r2SCAN gives Nb3Hg2B4 in P-3m1 an average volume per atom of 13.0 Å^3/atom.
r2SCAN predicts that GeSiO4 in C2221 has a D_calc of 3.18 g/cm³, an energy relative to competing phases of 51 meV atom⁻¹ and an E_coh per atom of 5.69 eV atom⁻¹.
r2SCAN predicts that RaSiC₃ in P6/mmm has a magnetization M of 0.00 μB per atom.
r2SCAN+rVV10 predicts that NaInMo2O8 in I-4 has an enthalpy of formation of -2.14 eV atom⁻¹.
HSE06 gives mullite-type Bi₂Al₄O₉ a calculated energy gap of 4.19 eV.
the study of doping limits (r2SCAN+rVV10, against HSE06's band edges) gives Ag₂MgGeTe₄ in I-42m an n-type doping limit below the conduction band minimum of 0.37 eV and a p-type doping limit above the VBM of -0.04 eV.
r2SCAN predicts that a (0001)-oriented calcium stannate surface in R-3 has a semilocal ionization energy of 4.45 eV and an electron affinity at the semilocal level of 0.66 eV. In the lab, CaSnO3 (Pnma) shows an ionisation energy of 8.305 eV (film, 12 nm, in situ UPS).
r2SCAN predicts that a (30-2)-oriented Ga₃Al₄SbAs₆ surface in C2 has a valence band maximum below the vacuum level of 5.31 eV.
PBEsol ΔSCF, scaled to measurement predicts that LaOI in P4/nmm has an estimated E_abs (Ce³⁺, lowest 4f→5d) of 3.31 eV.
r2SCAN predicts that Ta₄MoC₅ in P6₃/mmc has an enthalpy of formation of -0.54 eV atom⁻¹.
r2SCAN predicts that Pt3Cd7 in Imm2 has an enthalpy of formation of -0.29 eV atom⁻¹.
r2SCAN gives a (103)-oriented inverse spinel magnesium indium oxide surface in Imma a surface energy per unit area of 1.43 J/m².
PBEsol predicts that Zr₂PdC in Cmcm has a magnetization M of 0.00 μB per atom.
r2SCAN predicts that K2CdGeO4 in I-42m has a D_calc of 3.98 g/cm³, an energy relative to competing phases of 104 meV atom⁻¹ and an E_coh per atom of 3.89 eV atom⁻¹.
r2SCAN predicts that KNb₂O₅ in C2/m has an average volume per atom of 13.4 Å^3/atom.
HSE06 predicts that Nd(NH₂SO₃)₃·2H₂O in P-1 (remark: 4f levels left out) has a calculated minimum direct band gap of 7.49 eV.